Calculated properties

We ran r2SCAN, quasi-harmonic to first order on GeSiO4 [I-4] and found that its mean linear thermal expansion at 300 K by r2SCAN is 5.1 10⁻⁶/K, its mean linear thermal expansion from 300 to 1000 K by r2SCAN is 7.0 10⁻⁶/K, its mean Grüneisen parameter at 300 K by r2SCAN is 0.23, its thermal pressure coefficient at 300 K by r2SCAN is 0.40 MPa/K, its thermal expansion along a at 300 K by r2SCAN is 10.5 10⁻⁶/K and its thermal expansion along b at 300 K by r2SCAN is 10.5 10⁻⁶/K.
We ran r²SCAN on Ta5Ge3B(11-20) surface [#193] and found that its work function is 4.46 eV.
When RbNaMg3O4 [Cm] is calculated with TASK, the theoretical excess of the least direct gap over the band gap in TASK is 0.00 eV.
We ran r²SCAN on the (101) surface of ScIrGe [Pnma] and found that its work function is 3.55 eV.
We ran Meep, on r2SCAN on the scandium magnesium rhodium boride Sc2MgRh5B2 [#127] and found that its wire-grid extinction ratio at 193 nm is 17.3 dB and its wire-grid transmittance at 193 nm is 29 %.
When the (001) facet of calcium tin telluride CaSn4Te5 [#139] is calculated with r2SCAN+rVV10, the surface energy is 0.35 J/m2.
When the nickel oxide Ni7O8 [#225] is calculated with r2SCAN+U, the theoretical least direct gap is 1.91 eV.
When the zirconium ruthenium carbide ZrRu3C [#221] is calculated with r2SCAN, harmonic, the lowest optical phonon at Γ (negative if imaginary) by r2SCAN is 156 cm⁻¹, the highest phonon at Γ without the LO shift by r2SCAN is 504 cm⁻¹, the lowest phonon among the waves that double the cell (negative if imaginary) by r2SCAN is 127 cm⁻¹, the most imaginary phonon (negative, or 0 if there is none) by r2SCAN is 0 cm⁻¹, the top of the phonon spectrum by r2SCAN is 727 cm⁻¹ and the mean phonon frequency by r2SCAN is 260 cm⁻¹.
When Y2SiTe [R-3m] is calculated with Boltzmann equation in r2SCAN, the share of the lattice thermal conductivity that is tunnelling between modes at 300 K by the Boltzmann equation in r2SCAN is 0.45 % and the mean width of the phonons, as a share of their frequency, at 300 K by the Boltzmann equation in r2SCAN is 0.51 %.
We ran HSE on NaAlF4 [Cmcm] and found that its theoretical band gap is 9.19 eV.
We ran HSE on Pb7Ti3O20 [Cmmm] and found that its theoretical least direct gap is 1.91 eV and its theoretical band gap with spin-orbit coupling is 1.95 eV.
We ran r²SCAN on Mo2Si [Fddd] and found that its density is 8.44 g/cm³, its energy above competing phases is 41 meV/atom, its cohesive energy is 5.63 eV/atom and its states at Fermi level is 0.52 per eV per atom.
When the (001) surface of La2CoSn4 [Amm2] is calculated with r²SCAN, the surface energy is 0.92 J/m2.
When Ba(SCN)Cl [#11] is calculated with r2SCANh, the volume is 23.5 Å³/atom. When it is measured, the volume is 23.32 Å³/atom (diffraction).
We ran r2SCAN, from the Fermi surface on SrCa2Rh [Pnma] and found that its mean plasma frequency is 2.47 eV.
When the aluminum tin oxide Al2SnO5 [#2] is calculated with r²SCAN, the bulk modulus is 153 GPa.